First-principles data

| Crystal | Space group | Method | Cell volume per atom [A^3/atom] | observed |
|---|---|---|---|---|
| Fe7(AsO4)6 | #2 | r²SCAN+U | 12 | volume = 12.10 Å³/atom (293 K, diffraction) |
| Ba5Ta2O10 | #36 | DFT (r2SCAN) | 17 | - |
| LaPdSbO6 | #149 | DFT (r2SCAN) | 14 | - |
| NdSF | #129 | DFT (r2SCAN) | 18 | volume = 17.76 Å³/atom (diffraction) |
| LaYO3 | #74 | DFT (r2SCAN) | 15 | - |
| MgBeS2 | #8 | DFT (r2SCAN) | 18 | - |
| Al2TiCl8 | #15 | r²SCAN+U+rVV10 | 26 | volume = 26.76 Å³/atom (diffraction) |
| Ca3FeN3 | P63/m | DFT (r2SCAN) | 16 | - |
| Mg2Sn2AsP3 | C2 | r²SCAN+rVV10 | 25 | - |
| ZnGeN2 | I-42d | DFT (r2SCAN) | 11 | ZnGeN2 (Pna21): volume = 11.40 Å³/atom (diffraction) |
| Ti4BN2 | Cmcm | DFT (r2SCAN) | 11 | - |
| pyrochlore Lu2Ge2O7 | #227 | DFT (r2SCAN) | 11 | Lu2Ge2O7 (P41212): volume = 12.43 Å³/atom (diffraction) |
| V4OF11 | #1 | r²SCAN+U | 12 | - |
| CdSb2O6 | #162 | DFT (r2SCAN) | 13 | - |
| Ba2SrRuO6 | #87 | DFT (r2SCAN) | 16 | - |
| Ba(O2)2 | #14 | DFT (r2SCAN) | 17 | - |
| Ca2MgAsN | #123 | DFT (r2SCAN) | 19 | - |
| BiIr2O6 | #162 | DFT (r2SCAN) | 13 | - |
| Eu2(CN2)Cl2 | C2/m | DFT (r2SCAN) | 20 | volume = 20.79 Å³/atom (diffraction) |
| CuRhGeS4 | #74 | DFT (r2SCAN) | 17 | - |
| Yb2O2(CN2) | #164 | DFT (r2SCAN) | 13 | - |
| VPS4 | #12 | r²SCAN+rVV10 | 21 | - |
| kaliochalcite (KCu2H3S2O10) | - | DFT (r2SCAN) | 11 | - |
| Sc3GeSe2 | #71 | DFT (r2SCAN) | 21 | - |
| B2 NiAl | Pm-3m | DFT (r2SCAN) | 12 | volume = 11.96 Å³/atom (diffraction) |
| BiCuSe2 | #62 | r²SCAN+rVV10 | 25 | - |
| SrTi(BO3)2 | #148 | DFT (r2SCAN) | 11 | - |
| sudovikovite (PtSe2) | - | r²SCAN+rVV10 | 21 | volume = 20.18 Å³/atom (diffraction) |
| Pt2SnSe6 | #12 | r²SCAN+rVV10 | 23 | - |
| GeNb2O6 | #15 | DFT (r2SCAN) | 13 | - |
| Sr3Sc2TeO9 | #164 | DFT (r2SCAN) | 13 | - |
| SrMgH4 | Cmc21 | DFT (r2SCAN) | 12 | - |